DFT results

- Pt6Pd2W (Immm): EAM (force field) mean atomic volume 15.2 Å³ per atom
- sphalerite-type cadmium(II) selenide: GGA-PBEsol mean atomic volume 28.0 Å³ per atom [observed: CdSe (P63mc): volume 28.05 Å³/atom (diffraction)]
- Nb3KRb2O9 (P3m1): GGA-PBEsol mean atomic volume 13.2 Å³ per atom
- molybdenum(IV) selenide (Pa-3): r²SCAN mean atomic volume 20.8 Å³ per atom
- ReWTaS6 (Cm): SevenNet-0+D3(BJ) (machine-learned potential) mean atomic volume 17.5 Å³ per atom
- In2TeSe (P-3m1): r²SCAN+D3(BJ) mean atomic volume 32.8 Å³ per atom
- ZrTiS4 (C2/c): HSE06+D3 mean atomic volume 21.2 Å³ per atom
- Ir2V (I41/amd): GGA-PBEsol mean atomic volume 13.6 Å³ per atom
- Sn4Cu (Ccce): r²SCAN mean atomic volume 24.0 Å³ per atom
- Sn3CuAu2 (P6322): r²SCAN mean atomic volume 21.6 Å³ per atom
- NbSiSb (P4/nmm): PET-OMat-S (machine-learned potential) mean atomic volume 18.6 Å³ per atom
- Sc4N2O3 (C2/m): GGA-PBEsol mean atomic volume 12.2 Å³ per atom
- NbMnCdZnO6 (P1): HSE mean atomic volume 11.3 Å³ per atom
- NdScGe (I4/mmm): GGA-PBEsol mean atomic volume 23.8 Å³ per atom
- Sn2CaSe3 (C2/m): r²SCAN mean atomic volume 27.2 Å³ per atom
- W2Ti2C3 (C2/m): GGA-PBEsol mean atomic volume 11.0 Å³ per atom
- Au2Mo (Cmcm): MACE-MPA-0 (machine-learned potential) mean atomic volume 16.9 Å³ per atom
- PtPdSe4 (C2/m): rVV10 mean atomic volume 21.4 Å³ per atom
- In3Ir2Sc3 (P-62m): GGA-PBEsol mean atomic volume 19.3 Å³ per atom
- InGa5Sb4As2 (P1): r²SCAN mean atomic volume 27.7 Å³ per atom
- Ba3PbO5 (P-43m): GGA-PBEsol mean atomic volume 21.0 Å³ per atom
- Te2As2Se (R-3m): rVV10 mean atomic volume 27.8 Å³ per atom
- Cd4Mg2Se2S3Te (Cm): r²SCAN mean atomic volume 27.2 Å³ per atom
- MgCd3O4 (Cmmm): SOGGA mean atomic volume 12.1 Å³ per atom